Computed values

Crystal, Space group, System, Theory, Remark, Result, observed
Sc2Co3Si, "P63/mmc, hexagonal", -, r²SCAN, -, density 5.90 g/cm³; energy above competing phases 15 meV/atom; cohesive energy 5.00 eV/atom; states at Fermi level 0.68 per eV per atom, -
Sc8Ga4C3N, "R-3m, rhombohedral", spin-unpolarized, r²SCAN, -, volume 16.7 Å³ per atom, -
BiAl7C32N16H32Br24, "C2, monoclinic", -, r²SCAN+D4, -, formation energy -0.37 eV per atom, -
MgCd2S3, "Cmc21, orthorhombic", -, r²SCAN, -, binding energy of a hydrogen-like donor 54.1 meV; orbital radius of a hydrogen-like donor 16.8 Å; static permittivity that screens a point charge 7.9, -
VRu4Si3(110) slab, "Im-3m, cubic", slab: large, r²SCAN, -, adsorption energy of H by r2SCAN -0.715 eV, -
CsBr2F, P4/mmm, -, HSE06+D3, -, calculated band gap 3.25 eV, -
Li2AgSn, F-43m, -, r²SCAN, -, shear modulus 27 GPa; Young's modulus 69 GPa, -
Gd2S3-type Sc2O3, "Pnma, orthorhombic", -, r²SCAN, -, formation energy -3.71 eV per atom, Sc2O3 (Ia-3): formation enthalpy = -455.4 kcal/mol (298 K)
AgZnGaS3, "C2221, orthorhombic", -, DD-r²SCANH with spin-orbit coupling, -, excess of the least direct gap over the band gap by DD-r2SCANH 0.00 eV, -
PF5, "P63/mmc, hexagonal", -, HSE06, -, calculated band gap 10.11 eV, -
YBO3, "Cmcm, orthorhombic", -, r²SCAN+rVV10, -, volume 10.8 Å³ per atom, volume = 10.89 Å³/atom (diffraction)
PbMg7Cd4Zn4S16, "I-4, tetragonal", -, r²SCANh, -, calculated band gap with spin-orbit coupling 1.97 eV; density 3.60 g/cm³; energy above competing phases 54 meV/atom, -
Zn2TiO4, "Imma, orthorhombic", Cl interstitial defect (Cl_i), "the study of a defect (r²SCAN, against HSE06's band edges)", -, "defect's formation energy in mid-gap, under the growth that favours it 5.12 eV; interstitial's formation energy in mid-gap, from its element 3.92 eV", -
Hf4TiC5, "I4/m, tetragonal", -, r²SCAN, -, volume 12.1 Å³ per atom, -
Bi8ZrAs7S24, "P1, triclinic", -, r²SCAN+rVV10, -, volume 24.1 Å³ per atom, -
Ni5(PO4)4, P-1, -, r²SCAN, -, density 3.97 g/cm³; energy above competing phases 45 meV/atom; cohesive energy 5.11 eV/atom, -
Cd3O2S, Cmc21, -, HSE06, -, calculated band gap 1.46 eV, -
K2(N3)Br(10-14) slab, "R-3m, rhombohedral", -, r²SCAN, "on (10−14), nearest to N", barrier to splitting gaseous H2 in r2SCAN 1.617 eV; barrier to splitting adsorbed H2 in r2SCAN 1.67 eV; transition-state energy for splitting H2 in r2SCAN 1.62 eV, -
La2B4O9, "P-1, triclinic", -, HSE06, -, calculated least direct gap 6.93 eV; calculated band gap with spin-orbit coupling 6.91 eV, -
Sr16WSi7O32, "P1, triclinic", -, r²SCAN0, -, formation energy -3.23 eV per atom, -
CuGa2AsTe2, "Cm, monoclinic", -, HSE06, -, calculated band gap 0.96 eV, -
Rb2LiVO4, Cmc21, interstitial H, the study of a defect in HSE06 (with r²SCAN's lattice and size correction), -, "defect's donor level by HSE06, below the conduction-band bottom 2.29 eV; defect's acceptor level by HSE06, above the valence-band top 4.90 eV; defect's deepest level by HSE06, from the nearer band edge 2.29 eV; formation energy of interstitial H⁺ at the valence-band top, from H2 gas, by HSE06 -1.75 eV", -
Mn2Pt5Ga, "Cmmm, orthorhombic", -, r²SCAN, -, formation energy -0.66 eV per atom, -
TlScZrSe5, Cmcm, Sc on Zr's site, a hydrogen-like model (on r²SCAN+rVV10's band mass), a hydrogen-like estimate, "defect's acceptor level by HSE06, above the valence-band top 0.02 eV; defect's deepest level by HSE06, from the nearer band edge 0.02 eV", -